Simulation summary

## rhombohedral ordered Cd0.4Mg0.4Zn0.2Se (No. 160)
hybrid DFT (HSE06) results
calculated smallest direct gap: 2.025 eV

## trigonal In2O3 (No. 159)
GLLB-SC results
calculated smallest direct gap: 1.177 eV
experiment: In2O3 (Ia-3): band gap = 2.6 eV

## tetragonal Ba2SeH2 (No. 139)
DFT (LDA) results
shear modulus (Hill average): 20.99 GPa
Young's modulus (Hill average): 53.95 GPa
elastic constant C11: 87.60 GPa
elastic constant C12: 17.68 GPa
elastic constant C13: 25.62 GPa

## hexagonal BaLa (No. 187)
DFT (LDA) results
density of states within about 0.2 eV of the Fermi level: 1.873 states/eV per atom

## rhombohedral LaFeO3 (R-3c), +2.4% biaxial strain in the (0001) plane, other dimensions held
PBEsol+SOC results
density of states within about 0.2 eV of the Fermi level: 0.536 states/eV per atom
largest spin moment on one atom: 3.388 μB
largest orbital moment on one atom, in size: 0.057 μB
experiment: unstrained LaFeO3 (orthorhombic perovskite, Pnma): ordered moment = 4.6 μB (for Fe)

## cubic Si (No. 206), external pressure of 2 GPa
DFT-PBEsol results
remark: without LO-TO splitting
top optical phonon: 482 cm-1
experiment: Si (diamond, Fd-3m) at ambient pressure: highest zone-centre phonon = 521 cm⁻¹ (Raman scattering)

## Ti2C (Fd-3m)
DFT (r2SCAN) results
remark: without LO-TO splitting
top optical phonon: 722 cm-1

## γ-Si3N4, +4.5% [111] uniaxial strain, lateral dimensions fixed
DFT (r2SCAN) results
energy relative to the unstrained cell: 38.35 meV/atom
uniaxial stress, positive in tension: 32.27 GPa

## orthorhombic ordered Sc0.25Ga0.25Al0.5N (No. 65), uniaxially strained by +0.75% along [100]
DFT (LDA) results
calculated band gap: 2.04 eV

## trigonal Mg2Y3In (No. 164)
PET-OMAD-S (machine-learned potential) results
shear modulus (Hill average): 20.47 GPa
Young's modulus (Hill average): 53.51 GPa
elastic constant C11: 92.43 GPa
elastic constant C12: 29.83 GPa
elastic constant C13: 16.96 GPa
elastic constant C33: 104.3 GPa

## Ca2La2Ru (P4/mmm)
DFT (r2SCAN) results
lattice constant a: 5.452 Å
lattice constant c: 6.002 Å
density: 4.272 g/cm³
mean distance to the nearest neighbour: 3.007 Å
mean distance from Ru to its 6 nearest neighbours: 2.818 Å

## TiCuIn (P63mc), on the lattice of HfCuIn
DFT (r2SCAN) results
mean distance to the nearest neighbour: 2.663 Å
mean distance from the Ti site to its 14 nearest neighbours: 3.095 Å